Calculated properties

LaCu2Sb2Se2O4 (Fmmm, No. 69), Cd(Cu) center, site fraction 1/6; rev-vdW-DF2 (remark: doubtful: it includes the strain energy of another functional's geometry); substitution energy -0.39 eV
Sc3Hf2ZrN6 (C2/m, No. 12); r2SCAN; volume 11.5 Å³/atom
Ti2FePtSb2 (I-42d); r2SCAN+rVV10 (remark: doubtful); mean electron effective mass 0.68 m_e
Zr2Pd2Au (001) surface (Cmcm, No. 63), 9.7-Å-thick slab; r2SCAN+D3(BJ)-ATM+SOC (remark: doubtful: it includes the strain energy of another functional's geometry); surface energy 1.74 J/m2
Ti3Ru (Fm-3m, No. 225); PBEsol+DMFT; largest lasting moment of a d shell in the paramagnet 0.706 μB; largest instantaneous moment of a d shell 1.778 μB; mass enhancement of the quasiparticles 1.406
kagome-staircase nickel orthovanadate; vdW-DF2; largest spin moment on one atom 1.514 μB; vs expt.: ordered moment = 2.4 μB (single crystal, for Ni, 0.1 K, single-crystal neutron diffraction)
TlHgCl3 (Pnma, No. 62); HISS; computed smallest direct gap 4.078 eV; vs expt.: band gap = 2.74 eV (single crystal, 292 K, optical absorption edge)
AuAsTe (C2/m), (001) surface, 11.8 Å film; v2-sregTM (remark: doubtful); density of states within about 0.2 eV of the Fermi level 0.334 states/eV per atom
Mg5YAg6 (P2/m, No. 10), In(Mg) center (site 1 of 3), 20% In-doped; r2SCAN; density of states within about 0.4 eV of the Fermi level 0.262 states/eV per atom
K2CdSiTe4 (100) surface (I-42m, No. 121), 8.5-Å-thick slab; LDA; ionization energy 5.54 eV
VGa2Al8 (001) surface (P-1, No. 2), 13.9-Å-thick slab; MS-B86bl; density of states within about 0.2 eV of the Fermi level 0.535 states/eV per atom
IrCu7 (Fm-3m, No. 225), Ag(Cu) center (next to 10 Cu and 2 Ir), site fraction 1/28; HSE12s; density of states within about 0.4 eV of the Fermi level 0.291 states/eV per atom